{"formula": "Mo1 P4 Ta2 W1", "sg": "Pmm2", "case": "+1% strain applied along the [100] axis", "xc": "DFT-r2SCAN", "DOS within ~0.2 eV of EF [states/eV per atom]": 0.432, "E_strained − E_unstrained [meV per atom]": 1.126, "uniaxial tensile stress (negative in compression) [GPa]": 2.409}
{"formula": "double perovskite Ba2FeWO6", "sg": "Fm-3m", "case": "biaxial ε∥ = -1%, (001) plane", "xc": "DFT-PBEsol", "DOS within ~0.2 eV of EF [states/eV per atom]": 0.228, "spin polarisation in the vicinity of the Fermi level [%]": -100, "largest local spin magnetic moment μ_spin [μB]": 3.649, "E_strained − E_unstrained [meV per atom]": 1.957, "mean in-plane stress σ∥ (positive = tensile) [GPa]": -2.358, "experiment": "unstrained Ba2FeWO6 (I4/m): ordered moment = 3.49 μB (for Fe, 10 K, neutron powder diffraction)"}
{"formula": "Al4 In1", "sg": "I4/mmm", "xc": "vdW-DF-cx", "DOS within ~0.2 eV of EF [states/eV per atom]": 0.430}
{"formula": "Bi1 O3 Ru1", "sg": "R3m", "xc": "DFT-PBEsol", "DOS within ~0.2 eV of EF [states/eV per atom]": 0.592, "spin polarisation in the vicinity of the Fermi level [%]": 1.81, "largest local spin magnetic moment μ_spin [μB]": 0.133}
{"formula": "Co2 Ir1 Ta1", "sg": "P4/mmm", "case": "at p = 10 GPa", "xc": "LDA (VWN)", "DOS within ~0.2 eV of EF [states/eV per atom]": 0.779, "mean Fermi speed [10⁵ m/s]": 3.292}
{"formula": "Te3 V2", "sg": "R-3", "xc": "DFT-r2SCAN", "DOS within ~0.2 eV of EF [states/eV per atom]": 0.808, "spin polarisation in the vicinity of the Fermi level [%]": 91.64, "largest local spin magnetic moment μ_spin [μB]": 2.203}
{"formula": "C15 CaPt2", "xc": "WC", "DOS within ~0.2 eV of EF [states/eV per atom]": 0.716}
{"formula": "hcp Ru", "sg": "P63/mmc", "case": "+2.25% biaxial strain in the (10-10) plane", "xc": "DFT-r2SCAN", "DOS within ~0.2 eV of EF [states/eV per atom]": 0.833, "mean Fermi speed [10⁵ m/s]": 6.391, "E_strained − E_unstrained [meV per atom]": 28.60, "mean in-plane stress σ∥ (positive = tensile) [GPa]": 14.45}
{"formula": "Al1 Co2 Pt1", "sg": "Pmmm", "case": "+1.6% biaxial strain parallel to (100), zero out-of-plane strain", "xc": "DFT-PBEsol", "DOS within ~0.2 eV of EF [states/eV per atom]": 1.227, "mean Fermi speed [10⁵ m/s]": 2.239, "spin polarisation in the vicinity of the Fermi level [%]": -65.89, "largest local spin magnetic moment μ_spin [μB]": 1.195, "E_strained − E_unstrained [meV per atom]": 9.677, "mean in-plane stress σ∥ (positive = tensile) [GPa]": 7.609}
{"formula": "trisilver phosphide (Ag3P)", "sg": "Pmm2", "xc": "DFT-PBEsol", "DOS within ~0.2 eV of EF [states/eV per atom]": 0.304}
{"formula": "Mn3IrAl3Sn", "sg": "P-6m2", "case": "-1.6% biaxial strain in the (0001) plane", "xc": "DFT-PBE", "remark": "doubtful", "DOS within ~0.2 eV of EF [states/eV per atom]": 0.667, "spin polarisation in the vicinity of the Fermi level [%]": -14.41}
{"formula": "rock-salt TiN", "sg": "Fm-3m", "case": "+0.8% uniaxial strain along [111]", "xc": "DFT-r2SCAN", "DOS within ~0.2 eV of EF [states/eV per atom]": 0.399, "mean Fermi speed [10⁵ m/s]": 7.400}
{"formula": "Nb1 Ni6 Ta1", "sg": "Pmm2", "case": "biaxial ε∥ = +0.75%, (100) plane", "xc": "DFT-PBE", "DOS within ~0.2 eV of EF [states/eV per atom]": 0.656, "E_strained − E_unstrained [meV per atom]": 1.602, "mean in-plane stress σ∥ (positive = tensile) [GPa]": 2.862}
{"formula": "Na2Re2AsP", "sg": "P4mm", "case": "+3% biaxial strain in the (001) plane, other dimensions held", "xc": "DFT-PBE", "DOS within ~0.2 eV of EF [states/eV per atom]": 0.584, "E_strained − E_unstrained [meV per atom]": 20.98, "mean in-plane stress σ∥ (positive = tensile) [GPa]": 5.676}
{"formula": "WSiC2", "sg": "P3m1", "xc": "DFT (LDA)", "DOS within ~0.2 eV of EF [states/eV per atom]": 0.339}
{"formula": "Ge2 Ta1 Zr1", "sg": "Pmm2", "xc": "DFT-PBE", "DOS within ~0.2 eV of EF [states/eV per atom]": 0.473}
{"formula": "Hf1 N2 Zr1", "sg": "P4/mmm", "case": "-1% strain applied along the [110] axis", "xc": "BLYP", "DOS within ~0.2 eV of EF [states/eV per atom]": 0.332, "mean Fermi speed [10⁵ m/s]": 9.557, "E_strained − E_unstrained [meV per atom]": 1.814, "uniaxial tensile stress (negative in compression) [GPa]": -4.694}
{"formula": "Cd1 Cu2 O4 Sn1", "sg": "I4mm", "case": "at p = 15 GPa", "xc": "optB88-vdW", "DOS within ~0.2 eV of EF [states/eV per atom]": 0.372}
{"formula": "C1 N3 Sc4", "sg": "Pm-3m", "xc": "DFT-PBE", "DOS within ~0.2 eV of EF [states/eV per atom]": 0.236}
{"formula": "S2 Se1 Sn2 Te1", "sg": "P3m1", "xc": "PBE+D3(BJ)", "DOS within ~0.2 eV of EF [states/eV per atom]": 0.498}
{"formula": "WC-type NbN", "sg": "P-6m2", "case": "-1% uniaxial strain along [0001]", "xc": "WC", "DOS within ~0.2 eV of EF [states/eV per atom]": 0.126}
{"formula": "copper monoselenide (CuSe)", "sg": "P4/nmm", "case": "-2.25% [100] uniaxial strain, lateral dimensions fixed", "xc": "PBE+D3(BJ)+SOC", "DOS within ~0.2 eV of EF [states/eV per atom]": 0.656, "mean Fermi speed [10⁵ m/s]": 4.763}
{"formula": "As2 Ga4 N1 Sb1", "sg": "Pm", "xc": "LAK", "DOS within ~0.2 eV of EF [states/eV per atom]": 0.076}
{"formula": "D03 Fe3Ge", "xc": "DFT-PBEsol", "DOS within ~0.2 eV of EF [states/eV per atom]": 0.830, "mean Fermi speed [10⁵ m/s]": 2.946, "spin polarisation in the vicinity of the Fermi level [%]": -18.69, "largest local spin magnetic moment μ_spin [μB]": 2.566, "experiment": "Fe3Ge (Pm-3m): ordered moment = 2.2 μB (for Fe, by magnetisation measurements)"}